Calculated properties

Formula; Symmetry; Functional; Volume per atom [Å3/atom]; observed
Rb2ThF6; P-62m; DFT (r2SCAN); 17.4; volume 17.29 Å³/atom (diffraction)